First-principles data

According to HSE06+D3, C8H6Br4 (P-1, No. 2) has a V/N of 15.5 Å³ per atom. Measurements on it find a volume of 14.70 Å³/atom (100 K, diffraction).